compound, symmetry, system, theory, result, lab value
Ba2CuUO6, I4/mmm, -, r2SCAN+U, enthalpy of formation -2.83 eV atom⁻¹, -
CaLa4Si3O13, P6_3, -, r²SCAN, crystal density 5.12 g/cm3; decomposition energy ΔEd (compound minus competing phases) -41 meV per atom; atomisation energy per atom 6.84 eV atom⁻¹, -
ZnTe, P-1, -, GGA-PBE, enthalpy of formation -0.21 eV atom⁻¹, "ZnTe (F-43m): formation enthalpy = -120 kJ/mol (298 K, thermochemical tables)"
(C2H4O)2(Cl2), P-1, -, r2SCAN+D4, calculated energy band gap 3.09 eV, -
Na3Sr3VAs4, P6_3mc, -, r²SCAN, "largest site-resolved magnetic moment 1.78 μB; magnetization 0.08 T; lowest energy among non-FM spin configurations, referenced to FM 3.7 meV per magnetic atom", -
Pt2TiO6, P4_2/mnm, spin-paired calculation, r2SCAN+U, calculated energy band gap 0.79 eV, -
La2ZrS5, Pbam, -, r2SCAN+rVV10, magnetization M 0.00 Bohr magnetons per atom, -
NaBaNbS4, I-4, -, r2SCANh, magnetization M 0.00 Bohr magnetons per atom, -
AgNbI6, P-31c, -, r2SCAN+rVV10, volume per atom 35.0 Å^3/atom, -
Ta3ReNi2Si3, Amm2, -, r²SCAN, volume per atom 13.9 Å^3/atom, -
Li13Sn5, P-3m1, -, r²SCAN, magnetization M 0.00 Bohr magnetons per atom, -
NiVF7, P-1, -, r2SCAN+U, magnetization M 0.00 Bohr magnetons per atom, -
Er7Si2Po2, Imm2, -, r²SCAN, volume per atom 27.0 Å^3/atom, -
NiFe2O2F4, C2/m, -, r2SCAN+rVV10, crystal density 4.78 g/cm3; decomposition energy ΔEd (compound minus competing phases) 102 meV per atom; atomisation energy per atom 4.75 eV atom⁻¹, -
Mg5NiMnO8, Immm, -, r2SCAN+rVV10, magnetization M 0.00 Bohr magnetons per atom, -
Cs3MnBr5, I4/mcm, -, GGA-PBE, enthalpy of formation -1.51 eV atom⁻¹, -